At the r2SCAN+rVV10 level, (HXe)(BO) [R3m] shows a volume of 24.1 Å³/atom.

According to r2SCAN, Cu2SCl [P-4m2] has a volume of 18.5 Å³/atom.

At the r2SCAN level, rutile hafnium(IV) oxide [#136] shows a volume of 12.6 Å³/atom. Experiment gives HfO2 (P21/c) a volume of 11.53 Å³/atom (diffraction).

At the r2SCAN level, Ti<sub>11</sub>Ge<sub>4</sub>Si [#97] shows a volume of 16.1 Å³/atom.

At the r2SCAN level, Pd<sub>5</sub>Ga<sub>2</sub>O<sub>8</sub> [#12] shows a volume of 12.4 Å³/atom.

At the r2SCAN level, Zn<sub>9</sub>Ga<sub>4</sub>Te<sub>11</sub> [#6] shows a volume of 28.5 Å³/atom.

According to HSE06, pyrite-type CdSe<sub>2</sub> [#205] has a volume of 24.9 Å³/atom.

At the r2SCAN level, barium fluorogermanate [#166] shows a volume of 13.9 Å³/atom. Experimentally, it has a volume of 13.63 Å³/atom (diffraction).

According to r2SCAN, ZnGa2SnN4 [I-4] has a volume of 12.4 Å³/atom.

At the r2SCAN level, Ra<sub>2</sub>Hf<sub>2</sub>Si<sub>3</sub>O<sub>12</sub> [#198] shows a volume of 14.6 Å³/atom.

At the r2SCAN level, Li<sub>4</sub>PdGeTe [#160] shows a volume of 18.3 Å³/atom.

According to HSEsol, LiDy<sub>2</sub>NbO<sub>6</sub> [#146] has a volume of 12.4 Å³/atom.

At the r2SCAN level, MgGeP2 [I-42d] shows a volume of 22.0 Å³/atom.

According to LDA, MgPdF<sub>6</sub> [#201] has a volume of 12.1 Å³/atom. Experiment gives MgPdF6 (R-3) a volume of 12.06 Å³/atom (diffraction).

According to HSEsol, Li<sub>2</sub>CaSnGeTe<sub>3</sub>Se [#160] has a volume of 25.7 Å³/atom.

At the r2SCAN level, CaZnAsP [#12] shows a volume of 20.0 Å³/atom.

According to r2SCAN+rVV10, CsDyBi<sub>2</sub>Se<sub>5</sub> [#62] has a volume of 31.5 Å³/atom.

At the r2SCAN level, Ti3Pd2CdO [Fd-3m] shows a volume of 14.7 Å³/atom.

According to HSE06, Cu<sub>3</sub>HgZn<sub>2</sub>GaGeTe<sub>8</sub> [#81] has a volume of 28.6 Å³/atom.

At the r2SCAN+U level, Ni(ClO3)2 [Pa-3] shows a volume of 13.7 Å³/atom.

At the r2SCAN+U level, chromium(III) tantalate [#26] shows a volume of 11.9 Å³/atom.

According to r2SCAN, FePd3 [I4/mmm] has a volume of 14.4 Å³/atom.

According to HSE06+D3, LiBaAgSiTe<sub>4</sub> [#82] has a volume of 29.5 Å³/atom.

At the r2SCAN level, body-centered tetragonal zinc monoxide shows a volume of 12.4 Å³/atom. In the lab, ZnO (P63mc) shows a volume of 11.90 Å³/atom (293 K, diffraction).